Computed values

Compound	Space group	Case	Theory	Remark	Result	expt.
wurtzite SiC	-	-	hybrid DFT (HSE06)	-	theoretical energy band gap 3.2 eV	band gap 3.2 eV (2H)
CuLiS	P4/nmm	-	r2SCAN+rVV10	-	ΔEf -0.8 eV/atom	-
CrCuF₆	P222₁	-	r2SCAN+U	-	magnetic moment per atom 0.0 Bohr magnetons per atom	-
monoclinic YNa₃Br₆	-	-	DFT (PBE)	-	elastic shear modulus 6.9 GPa; Young's modulus E 18 GPa	-
Nb₄Pb₃O₁₃	R3m	-	r2SCAN+rVV10	-	ΔEf -2.5 eV/atom	-
CuBi₂O₂I₃	P4/nmm	-	hybrid DFT (HSE06)	-	theoretical energy band gap 1.0 eV	-
Li4Cr3MoO8	R-3m	-	hybrid DFT (HSE06)	-	theoretical minimum vertical gap between the valence and conduction bands 3.09 eV; ρ_calc 4.71 g/cm3; ΔE vs. competing phases 44 meV/atom	-
ordered Sr₀.₅Ca₀.₅O₃	Pm3̄	-	DFT (PBE)	-	volume 13 Å³ per atom	-
ZrMgF₆	R3̄	-	r2SCAN+rVV10	-	magnetic moment per atom 0.0 Bohr magnetons per atom	-
Fe2RhB	Cmcm	double counting: fixed, kelvin: 600	PBEsol+DMFT at 600 K with a fixed double counting, paramagnetic	-	DMFT bandgap Eg in the PM phase 0.0 eV; maximum persistent local magnetic moment along one axis in the paramagnetic state (DMFT) 2.3 Bohr magnetons; largest DMFT instantaneous local moment m_inst along the spin quantisation axis 2.63 Bohr magnetons	-
MoCaRa₂O₆	Fm3̄m	-	hybrid DFT (HSE06)	-	volume 15 Å³ per atom	-
ScCu₃Se₃	C2/m	nonmagnetic calculation	DFT (r2SCAN)	-	ΔEf -0.8 eV/atom	-
MnCoSe₂	Pc	-	r2SCAN+rVV10	-	volume 22 Å³ per atom	-
ZnPt₃Y₂	P2₁/m	-	DFT (r2SCAN)	-	volume 20 Å³ per atom	-
Nb₃Rb₂Cl₉	C2/m	-	r2SCAN+rVV10	-	theoretical minimum vertical gap between the valence and conduction bands 1.21 eV	-
Sc₂Ba₃O₅Br₂	I4/mmm	-	HSE06+D3	-	volume 18 Å³ per atom	-
Lu2BiO3F3	Imm2	-	hybrid DFT (HSE06)	-	theoretical minimum vertical gap between the valence and conduction bands 5.06 eV; ρ_calc 9.07 g/cm3; ΔE vs. competing phases 37 meV/atom	-
Bi₃ZnMg₂Cs₃	Cmme	-	r2SCAN+rVV10	-	ρ_calc 5.76 g/cm3; cohesive energy per atom 2.24 eV/atom	-
Lu2I3Cl3	R32	-	r2SCAN+rVV10	-	theoretical energy band gap 3.6 eV	-
InNa₅O₄	Pmmn	-	DFT (r2SCAN)	-	ρ_calc 3.21 g/cm3; ΔE vs. competing phases 6 meV/atom; cohesive energy per atom 3.48 eV/atom	-
K2NaLuF6	I4/m	-	hybrid DFT (HSE06)	-	theoretical energy band gap 8.5 eV	-
CrB	Cmcm	-	DFT (r2SCAN)	-	bulk elastic modulus 273 GPa	bulk modulus 269 GPa (powder, X-ray diffraction under hydrostatic compression)
YB₃O₆	R3	-	DFT (r2SCAN)	-	volume 8 Å³ per atom	-
CoNiTl₂Cl₆	P4/mmm	-	r2SCAN+U+rVV10	-	max. atomic moment 2.62 Bohr magnetons; saturation magnetization 0.00 T; lowest energy among non-FM spin configurations, referenced to FM -110 meV per magnetic atom	-
Co3OF5	Cm	-	DFT (r2SCAN)	-	ΔEf -2.0 eV/atom	-
Li2HfTeO6	R3	-	DFT (r2SCAN)	-	ρ_calc 6.52 g/cm3; ΔE vs. competing phases -10 meV/atom; cohesive energy per atom 5.21 eV/atom	-
Ga₅Fe₂	I4/mmm	-	DFT (r2SCAN)	-	ΔEf 0.1 eV/atom	-
Sn₂Th₂Sc₂O₃	I4/mmm	-	hybrid DFT (HSE06)	-	theoretical energy band gap 0.0 eV	-
EuGaPO4	P21/m	-	DFT (r2SCAN)	the magnetic order is undecided	magnetic moment per atom 1.0 Bohr magnetons per atom	-
elpasolite ScNaCs₂F₆	Fm3̄m	-	r2SCAN, quasi-harmonic to first order	-	r²SCAN orientation-averaged coefficient of linear thermal expansion at room temperature 30.1 ×10⁻⁶ K⁻¹; average Grüneisen parameter at room temperature (r2SCAN) 1.63	-
AlFe₃	Pm3̄n	-	DFT (PBE)	-	max. atomic moment 2.24 Bohr magnetons; saturation magnetization 1.55 T; abs(P(EF)) 14 %; lowest energy among non-FM spin configurations, referenced to FM 132 meV per magnetic atom	AlFe3 (Fm-3m): ordered moment 2.14 μB (for Fe, Fe I site), saturation magnetisation 1.1 T (293 K)
Ga₆PdCe	P4/mmm	-	DFT (PBE)	-	magnetic moment per atom 0.0 Bohr magnetons per atom	saturation moment per atom 0.1375 μB (layered tetragonal, single crystal, in a saturating field, 2 K, SQUID magnetization)